Simulation summary

anisotropic Eliashberg theory in PBEsol run on trigonal BaSi2 (space group P-3m1) finished: anisotropic Eliashberg T_c = 0.3 K; vs experiment: superconducting temperature = 6.8 K (at the onset, from the electrical resistivity)
anisotropic Eliashberg theory in PBEsol run on HgPb2 (space group I4/mmm) finished: anisotropic Eliashberg T_c = 3.4 K